Simulation summary

| formula | space group | system | theory | remark | result | measured |
|---|---|---|---|---|---|---|
| InNaO | P4/mmm, #123 | - | GGA-PBEsol | - | formation energy -0.93 eV per atom | - |
| Na2HgO2 | I4/mmm, #139 | +0.8% biaxial strain in the (001) plane | GGA-PBE | - | static dielectric constant 7.4 | - |
| BiAgSeTe | R3m, #160 | - | PBE+D3(BJ) | doubtful: the gap is so narrow that the bands may be crossed or inverted | computed band gap 0.09 eV | - |
| TaNbW4 | F-43m | - | GGA-PBEsol | - | volume 17.1 Å³ per atom | - |
| FeCoPt2B4 | Pm, #6 | - | GGA-PBE | - | density of states within about 0.2 eV of the Fermi level 0.231 states/eV per atom | - |
| CoHg3O4 | Cm, #8 | - | PBEsol+U | - | computed band gap 0.00 eV | - |
| CuAu-ordered Al0.5Ga0.5N | - | - | GGA-PBE | - | density 4.625 g/cm³; mean distance to the nearest neighbour 1.923 Å; lattice constant a 3.168 Å; lattice constant c 4.462 Å; mean distance from the N site to its 4 nearest neighbours 1.938 Å | - |
| TaSi4C5 | P3m1, #156 | - | PET-OMat-S (machine-learned potential) | - | shear modulus (Hill average) 124.7 GPa; Young's modulus (Hill average) 310.1 GPa; elastic constant C11 420.4 GPa; elastic constant C12 98.40 GPa; elastic constant C13 77.65 GPa; elastic constant C33 468.4 GPa | - |
| quartz-type germania | - | - | LDA (VWN) | - | computed band gap 3.07 eV | band gap 6.6 eV (hexagonal, quartz type) |
| Cd3Hg2S4Se | R3m, #160 | - | r2SCAN meta-GGA | - | electron effective mass 0.06 electron masses | - |
| Ni3Cu3Sn2 | Pm | -2% uniaxial strain along [100] | GGA-PBEsol | - | volume 13.0 Å³ per atom | - |
| CdZr2NiIn | Cmmm, #65 | - | AM05 | - | computed band gap 0.00 eV | - |
| body-centered cubic tantalum metal | - | - | GGA-PBE | - | elastic constant C44 76.38 GPa; Poisson's ratio (Hill average) 0.349; longitudinal speed of sound in a polycrystal 4.141 km/s; transverse speed of sound in a polycrystal 1.992 km/s; elastic Debye temperature 253.2 K | C44 82.3 GPa (single crystal, resonant ultrasound spectroscopy), Poisson's ratio 0.35 (annealed), longitudinal speed of sound 4.16 km/s, transverse speed of sound 2036 m/s (293 K), Debye temperature 240 K (bcc) |
| RbYCr2O6 | P4/mmm, #123 | - | PET-OMat-S (machine-learned potential) | - | volume 11.6 Å³ per atom | - |
| ordered Hf0.5Zr0.5N | P-6m2, #187 | -3.6% biaxial strain in the (0001) plane, other dimensions held | LDA+SOC | - | computed band gap 0.00 eV | - |
| Rh3PtNi2Al6 | P4mm | -2.25% biaxial strain in the (001) plane | PET-OMat-S (machine-learned potential) | - | volume 13.1 Å³ per atom | - |